DFT results

We ran optPBE-vdW on Mg<sub>2</sub>SiSe<sub>4</sub> [Fd-3m] and found that its volume is 22.9 Å³ per atom. We ran SCAN+rVV10 on CaSrSc4O8 [P-31m] and found that its electron effective mass is 0.47 electron masses. When Ta4NbSe10 [Cm] is calculated with r2SCAN+D3(BJ), the formation energy is -0.94 eV per atom. We ran rev-vdW-DF2 on Sn<sub>5</sub>C<sub>3</sub>Ge<sub>2</sub> [P3m1] and found that its volume is 21.8 Å³ per atom. When KMg<sub>4</sub>Bi<sub>3</sub> [P4/mmm] is calculated with PBEsol, the formation energy is -0.35 eV per atom. When Mg2Sc2Pd3Pt9 [Cm] (Cm order with 42% unlike pairs) is calculated with BEEF-vdW (remark: doubtful: it includes the strain energy of another functional's geometry), the energy relative to the I4/mmm order is 1.160 meV/atom. Experimentally, C18H10Cl2O2S2 (P-1) at ambient pressure has an optical gap of 2.08 eV (295 K, optical spectroscopy). We ran HSE06+D3 on C<sub>18</sub>H<sub>10</sub>Cl<sub>2</sub>O<sub>2</sub>S<sub>2</sub> [P-1] (pressurized to 0.5 GPa) and found that its theoretical band gap is 2.03 eV. We ran HSE06+D3 on C<sub>10</sub>H<sub>6</sub>Te<sub>2</sub> [P-1] and found that its theoretical band gap is 2.80 eV. When W<sub>4</sub>S<sub>3</sub>Se<sub>5</sub> [Pm] ((001) biaxial strain, ε = +1.6%) is calculated with r2SCAN+D3(BJ), the longest distance from Se to its first shell of neighbours is 2.544 Å and the strain normal to the (001) plane is -0.627 %. We ran LAK on Ti<sub>3</sub>In<sub>2</sub> [R-3m] (remark: doubtful) and found that its magnetic moment is 0.34 μB per atom. We ran SevenNet-l3i5 (machine-learned potential) on Mn<sub>4</sub>S<sub>3</sub>Se [P3m1] and found that its elastic constant C44 is 13.00 GPa, its Poisson's ratio (Hill average) is 0.405, its longitudinal speed of sound in a polycrystal is 4.898 km/s, its transverse speed of sound in a polycrystal is 1.959 km/s and its elastic Debye temperature is 230.9 K. Experiment gives unstrained ZnS (P63mc) an electron mass of 0.28 m_e (experimental value quoted from Madelung's 1992 compilation). When wurtzite zinc monosulfide [P6<sub>3</sub>mc] ((11-20) biaxial strain, ε = +3%) is calculated with PBEsol, the electron effective mass is 0.16 electron masses. When Ca<sub>3</sub>SbBrCl<sub>2</sub> [P4/mmm] is calculated with BLYP, the shear modulus (Hill average) is 19.57 GPa, the Young's modulus (Hill average) is 48.27 GPa, the elastic constant C11 is 65.69 GPa, the elastic constant C12 is 11.11 GPa and the elastic constant C13 is 11.88 GPa. We ran r2SCAN0 on Sn<sub>2</sub>Ge<sub>2</sub>SeTe<sub>3</sub> [Pm] (uniaxial strain ∥ [010]: +0.8%) and found that its theoretical smallest direct gap is 1.587 eV. We ran WC on Mg<sub>2</sub>NaAlSe<sub>4</sub> [I-42m] and found that its theoretical band gap is 2.42 eV. We ran PET-OMAD-S (machine-learned potential) on IrLa₄S₂Se [P2/m] (-2.4% uniaxial deformation along [001]) and found that its volume is 25.7 Å³ per atom. When LaTlInBiSe<sub>4</sub> [P2/m] is calculated with RPA@r2SCAN, the formation energy is -0.97 eV per atom. When Pb3Zn5S6Te2 [P3m1] is calculated with PET-OMAD-S (machine-learned potential), the formation energy is -0.47 eV per atom. When VSnPtSe<sub>6</sub> [Cm] (ISPIN = 1) is calculated with r2SCAN+D3(BJ) (remark: doubtful: it includes the strain energy of another functional's geometry), the energy relative to the ferromagnetic start is 476.3 meV per V atom. When Co<sub>7</sub>PdNi<sub>2</sub> [P3m1] is calculated with r2SCAN, the lattice constant a is 2.523 Å, the lattice constant c is 20.30 Å, the density is 9.441 g/cm³ and the mean distance to the nearest neighbour is 2.444 Å. We ran HLE16 on Cs<sub>2</sub>Na<sub>2</sub>HgSb<sub>2</sub> [R-3m] (remark: doubtful) and found that its hole mass (harmonic mean over directions) is 1.379 m_e. In experiments on unstrained CdS (F-43m), the volume is 24.81 Å³/atom (diffraction). We ran PET-MAD-S 1.6 (machine-learned potential) on rock-salt CdS [Fm-3m] (+2.4% biaxial strain in the (111) plane) and found that its volume is 20.8 Å³ per atom. When lithium bismuthate [R3c] is calculated with PBEsol, the volume is 11.6 Å³ per atom. Measurements on unstrained InP (F-43m) find an electron mass of 0.079 m_e (band edge). We ran optB86b-vdW on ZB indium monophosphide (+6.75% shear deformation between [001] and [110]) (remark: doubtful: the gap is so narrow that the bands may be inverted) and found that its electron effective mass is 0.04 electron masses.